La2GaCoO6 [R-3] by hybrid DFT (HSE06) => lowest q = 0 optical phonon frequency ν$_{opt}$ (minus sign if imaginary) 50.42 1/cm
Ca2Ge [Fm-3m], -0.75% biaxial strain in the (001) plane by GLLB-SC => computed band-gap energy 1.4 eV
yttrium lithium fluoride (YLi$_{5}$F$_{8}$) [#119] by hybrid DFT (HSE06) (remark: doubtful: two programs disagree under PBEsol) => computed direct gap E$_{g}$,dir 10.19 eV
SnZnCu$_{2}$Se$_{2}$S$_{2}$ [#31] by PET-MAD-S 1.6+D3(BJ) (machine-learned potential) => formation energy from the elements -0.5 eV/atom
Mg2Ru2P [P4/mbm] by hybrid DFT (HSE06) => formation energy from the elements -0.5 eV/atom
Fe$_{2}$Pd$_{3}$Au intermetallic [#123] by r2SCAN+SOC => DOS near E$_{F}$ (about ±0.2 eV) 0.705 states/eV per atom, largest single-site spin moment (m$_{max}$) 3.292 Bohr magnetons, maximum absolute site-resolved orbital moment m$_{orb}$ 0.060 Bohr magnetons
CaAlSi [Cmcm] by DFT (r2SCAN) => DOS near E$_{F}$ (about ±0.2 eV) 0.422 states/eV per atom, isotropically averaged Drude plasma energy 4.613 eV, direction-averaged ρλ 16.22 10⁻¹⁶ Ω m²
ZrMo5 [Cmmm] by r2SCAN+SOC => volume per atom 16 A^3/atom
sodium potassium silver oxide (NaK$_{2}$AgO$_{2}$) [#139] by DFT-PBEsol => lowest q = 0 optical phonon frequency ν$_{opt}$ (minus sign if imaginary) 79.76 1/cm, direction-averaged optical dielectric constant 3.579, mean long-wavelength refractive index 1.892
hafnium tantalum nickel silicide (HfTaNiSi$_{3}$) [#38] by DFT (LDA) => volume per atom 15 A^3/atom
Mg$_{2}$SrP$_{2}$O$_{8}$ [#148], on the lattice of BaMg2P2O8 by DFT (r2SCAN) => average nearest-neighbor distance 1.725 Å, Sr-site bond length averaged over the 12 nearest neighbours 2.999 Å
rubidium palladium selenide (Rb$_{2}$Pd$_{3}$Se$_{4}$) [#69] by AM05 (remark: doubtful) => hole eff. mass (directional harmonic avg.) 1.701 m0
Nb$_{4}$W$_{2}$C$_{5}$Si [#156] by LDA (VWN) => computed band-gap energy 0.0 eV
TaPd$_{2}$ intermetallic [#63] by DFT (r2SCAN) (remark: doubtful) => DOS near E$_{F}$ (about ±0.2 eV) 0.448 states/eV per atom
strontium aluminum oxide (Sr$_{3}$Al$_{2}$O$_{6}$) [#139] by DFT-PBEsol => volume per atom 13 A^3/atom
Hf2AlSi2 [Immm], -1.6% biaxial strain in the (010) plane by DFT (r2SCAN) => a 3.784 Å, unit-cell edge length b 5.652 Å, c-axis length 7.631 Å, density ρ 8.956 g cm⁻³, average nearest-neighbor distance 2.550 Å, shortest Hf–neighbor distance in the first coordination shell 2.746 Å
Sr2SbI [R-3m] by hybrid DFT (HSE06) => computed direct gap E$_{g}$,dir 2.064 eV, hole eff. mass (directional harmonic avg.) 0.537 m0
L10 PtV, +1% uniaxial strain along [001] by DFT (r2SCAN) => mean strain normal to the load axis -0.235 %
Hf$_{2}$Sc$_{2}$O$_{5}$Se$_{2}$ [#139] by vdW-DF-C09 => conduction-band effective mass 0.58 m0
trigonal Ti$_{2}$C [#166] by DFT-PBEsol (remark: without LO-TO splitting) => top zone-centre optical mode 655 1/cm
VRu intermetallic [#123] by PET-OMat-S (machine-learned potential) => volume per atom 14 A^3/atom [experimental value: volume 13.55 Å³/atom (diffraction)]
zirconium tantalum aluminum carbide (ZrTaAlC) [#186] by PET-MAD-S 1.6 (machine-learned potential) => lowest q = 0 optical phonon frequency ν$_{opt}$ (minus sign if imaginary) 65.56 1/cm
β-PbO$_{2}$ [#136], -1.5% uniaxial strain along [100] by MACE-MPA-0 (machine-learned potential) => volume per atom 15 A^3/atom [experimental value: unstrained PbO2 (P42/mnm): volume 13.88 Å³/atom (diffraction)]
SrNiZnGa [R3m] by BEEF-vdW => computed band-gap energy 0.0 eV